Computed values

With r²SCAN+D3(BJ), we obtain for a sheet of TaO2I [Cmcm] (1 layer) a hole effective mass (harmonic mean over directions) of 0.622 m_0.
With MACE-MPA-0 (machine-learned potential), we obtain for Ba₂SrInGaSn₂ [P1] a mean atomic volume of 35.5 A^3/atom.
With DFT-PBEsol, we obtain for ordered Cd₀.₂₅Zn₀.₇₅O [I-42m] a mean atomic volume of 12.7 A^3/atom.
With DFT-HSE06, we obtain for silver on the tantalum site (Ag_Ta) in M'-yttrium tantalate [P2/c] (1 of 4 replaced) a calculated largest spacing between adjacent energy levels near the Fermi level of 3.051 eV and a calculated energy gap between occupied and unoccupied states of 2.186 eV. In the lab, YTaO4 (P2/c) shows an optical gap of 5.1 eV (at an unstated temperature, from absorption and luminescence, on a powder).
With DFT-r2SCAN, we obtain for Zr₅Sb₃P [P6₃/mcm] an average DOS within approximately ±0.4 eV of the Fermi level of 0.541 states/eV per atom.
With DFT-r2SCAN, we obtain for BaAgBi (11-20) [P-6m2] (12.2 Å thin film) an average DOS within approximately ±0.2 eV of the Fermi level of 0.129 states/eV per atom.
Calculations on ruthenium on the silicon site (Ru_Si) in pyrite-type SiN₂ (1 of 16 replaced) with mBEEF yield a net spin magnetic moment per cell of 1.999 μ_B and a largest on-site spin moment of 1.427 μ_B.
Calculations on a neutral native rhenium interstitial (Reᵢ) in Mo₃ReS₄Se₄ [Imm2] (24-atom supercell, referenced to the pure elements) with rVV10 (remark: doubtful: the cells may differ in a second way, such as a distortion that only some of them made, so their differences needn't come from the stated change) yield a formation enthalpy of 3.68 eV.
With DFT-r2SCAN, we obtain for V12AsP3 [Fm-3] an average DOS within approximately ±0.4 eV of the Fermi level of 0.706 states/eV per atom and an enthalpy of mixing ΔH_mix from the Pm-3n end members V₃P and V₃As of 2.595 meV/atom.
With HISS, we obtain for tellurium on the aluminum site (Te_Al) in zinc-blende aluminum phosphide (x_Te = 6.25%) a calculated largest spacing between adjacent energy levels near the Fermi level of 0.974 eV and a calculated energy gap between occupied and unoccupied states of 0.000 eV. In experiments on undoped AlP (F-43m), the band gap is 2.45 eV (300 K, indirect).
With DFT-r2SCAN, we obtain for indium on the gold site (In_Au) (site 3 of 5) in Au₁₂Cu₃Zn [P4/mmm] (x_In = 4.17%) (remark: doubtful) an average DOS within approximately ±0.4 eV of the Fermi level of 0.279 states/eV per atom.
Calculations on copper on the silver site (Cu_Ag) in AgSn₅ [Fmmm] (1 of 4 replaced) with DFT-PBEsol yield a lattice parameter along the a axis of 9.398 Å, a b-axis lattice constant of 9.400 Å, a c-axis length of 13.89 Å, an average bond length at the dopant site (8 nearest neighbors) of 2.795 Å and a per-atom volume change ΔV/V0 of -0.805 %.